Simulation summary

HSE06 hybrid DFT run on CaP2Pd4(001) slab [P42/mnm], thickness t = 9.2 Å (remark: doubtful: it includes the strain energy of another functional's geometry) finished: γ_surf = 1.2 J/m²
PET-MAD-S 1.6 (machine-learned potential) run on Y5Ge3C [P63/mcm], Si substituting for Ge, 1 in 12 finished: energy of substitution = 0.4 eV
r2SCAN meta-GGA run on K2PtCl6-type potassium hexachlorotitanate(111) slab, thickness t = 5.6 Å finished: IP = 7.2 eV
r2SCAN meta-GGA run on Hf2N (dihafnium nitride) [P-3m1] finished: D(E) averaged from about 0.4 eV below to about 0.4 eV above EF = 0.597 states/eV per atom, polycrystalline shear modulus in the Voigt-Reuss-Hill approximation = 112.4 GPa, VRH Young's modulus = 281.6 GPa, elastic stiffness constant C11 = 375.2 GPa, elastic stiffness constant C12 = 76.32 GPa, elastic stiffness constant C13 = 108.0 GPa
HSE06 hybrid DFT run on PbSnO3 [R-3c] finished: calculated largest eigenvalue gap in the neighborhood of the Fermi level = 2.945 eV, calculated electronic gap between occupied and empty levels = 2.945 eV; vs lab value: PbSnO3 (Fd-3m): band gap 2.8 eV (powder, UV-vis diffuse reflectance)
HISS run on Al2S2Se [C2/m] finished: calculated direct band gap = 3.600 eV, harmonic average of the effective mass of holes over crystal directions = 0.605 m₀
r2SCAN meta-GGA run on Cu2MnPt(100) slab [I4/mmm], thickness t = 3.7 Å finished: largest single-site spin moment (m_max) = 4.360 Bohr magnetons
GGA-PBEsol run on Al3In2N5(100) slab [C2], thickness t = 7.3 Å finished: IP = 4.1 eV
PBEsol+D3 run on As2BaGeO8 [C2/m], neutral point defect Ge_i, 36 atoms per supercell, pure elements as reference (remark: doubtful: it includes the strain energy of another functional's geometry) finished: formation enthalpy = 0.3 eV
GGA-PBEsol run on Ag2CdSe4Si [I-42m] finished: calculated largest eigenvalue gap in the neighborhood of the Fermi level = 0.309 eV, calculated electronic gap between occupied and empty levels = 0.309 eV
r2SCAN meta-GGA run on C6HfTa5 [P-3m1] finished: a = 3.175 Å, cell length c = 15.54 Å
PBEsol+DMFT run on SeTe7V3W [Cm] finished: maximum long-time d-shell magnetic moment in the paramagnetic phase = 0.779 Bohr magnetons, max. instantaneous d moment = 2.003 Bohr magnetons
SG4 run on Cd6S5Se [C2], neutral point defect Vac_S (site 1 of 3), 36 atoms per supercell, pure elements as reference (remark: doubtful: it includes the strain energy of another functional's geometry) finished: formation enthalpy = 2.7 eV
r2SCAN meta-GGA run on As7GaIn6 [Cm] finished: a = 7.412 Å, length of lattice vector b = 4.279 Å, cell length c = 24.57 Å
MACE-MPA-0 (machine-learned potential) run on Mg2Ru2Sn(100) slab [P4/mbm], thickness t = 13.2 Å finished: γ_surf = 1.3 J/m²
r²SCAN+SOC run on Rh5W3 [Amm2], point defect Nb_W (site 1 of 3), 1-in-12 replacement finished: D(E) averaged from about 0.4 eV below to about 0.4 eV above EF = 0.732 states/eV per atom
r²SCAN+D3(BJ) run on cubic perovskite BaMoO3, point defect Si_Mo, 1-in-8 replacement finished: D(E) averaged from about 0.4 eV below to about 0.4 eV above EF = 0.356 states/eV per atom
PET-OMAD-S (machine-learned potential) run on PtAl8 [I4/mmm], neutral He interstitial, 27-atom cell, Al-rich finished: formation enthalpy = 3.8 eV
r2SCAN meta-GGA run on LaNiPdSb2 [P4/nmm], neutral point defect Sb_Pd, 30 atoms per supercell, pure elements as reference finished: formation enthalpy = 2.6 eV
AM05 run on AlCoPtTi [I-4m2], neutral point defect Vac_Pt, 32 atoms per supercell, pure elements as reference (remark: doubtful: it includes the strain energy of another functional's geometry) finished: formation enthalpy = 2.9 eV
optPBE-vdW run on C2N3Ta4W [Cm] finished: D(E) averaged from about 0.4 eV below to about 0.4 eV above EF = 0.330 states/eV per atom
vdW-DF-C09 run on BaBi3Pt [Pmn21] finished: D(E) averaged from about 0.2 eV below to about 0.2 eV above EF = 0.469 states/eV per atom
HSE06 hybrid DFT run on CGe6 [R3m], neutral point defect Vac_Ge (site 2 of 12), 42 atoms per supercell finished: D(E) averaged from about 0.4 eV below to about 0.4 eV above EF = 0.153 states/eV per atom
DFT-LDA run on Ag2S5Sr2Zr(010) slab [C2/m], thickness t = 3.9 Å finished: IP = 6.0 eV